DFT results

ordered TaAs<sub>0.25</sub>P<sub>0.75</sub> (C2) by PET-OMAD-S (machine-learned potential) → bulk modulus B<sub>0</sub> 197 GPa
Ta<sub>2</sub>VN<sub>3</sub> (P-6m2) by DFT-LDA → electronic DOS in a window of about ±0.2 eV centered on the Fermi energy 0.091 states/eV per atom
LiGaO<sub>2</sub> (I4<sub>1</sub>/amd) by r²SCAN → cell volume per atom 9 A^3/atom [experiment: LiGaO2 (Pna21): volume = 10.75 Å³/atom (diffraction)]
KO3Br (R3m) by r²SCAN → calculated smallest direct gap 3.934 eV
Ni3Pb2S2 (R-3m) by GGA-PBEsol → VRH shear modulus G 29.84 GPa, modulus of elasticity (Hill average) 78.84 GPa, elastic tensor component C<sub>11</sub> 103.4 GPa, elastic tensor component C<sub>12</sub> 57.75 GPa, elastic tensor component C<sub>13</sub> 54.17 GPa, elastic tensor component C<sub>33</sub> 123.7 GPa
YAuSn (P6<sub>3</sub>mc) by PET-OMat-S (machine-learned potential) → cell volume per atom 24 A^3/atom [experiment: volume = 22.87 Å³/atom (diffraction)]
ordered Ga<sub>0.5</sub>Al<sub>0.5</sub>P (P-4m2) by GGA-PBE → cell volume per atom 21 A^3/atom
BaAl<sub>2</sub>Si<sub>2</sub> (I4/mmm) by GGA-PBEsol → cell volume per atom 21 A^3/atom [experiment: BaAl2Si2 (Pnma): volume = 23.12 Å³/atom (10 K, diffraction)]
ZrTi<sub>2</sub>C<sub>3</sub> (P-3m1) by r²SCAN → ρ 5.532 g/cm3, mean NN distance 2.219 Å, cell parameter a 3.165 Å, cell length c 7.714 Å, mean distance between the titanium site and the 6 closest atoms 2.203 Å
Ag, ε<sub>biax</sub> = -2% in the (001) plane by PW91 → ρλ perpendicular to the c-axis 8.336 10⁻¹⁶ Ω m², ρ × λ parallel to the c axis 8.253 10⁻¹⁶ Ω m²
ordered ZnSe<sub>0.5</sub>Te<sub>0.5</sub> (P-4m2), P = 6 GPa by GGA-PBEsol → cell volume per atom 23 A^3/atom
cristobalite-type BPO4 (I-4), +1% biaxial strain in the (001) plane by TASK → calculated band gap 10.4 eV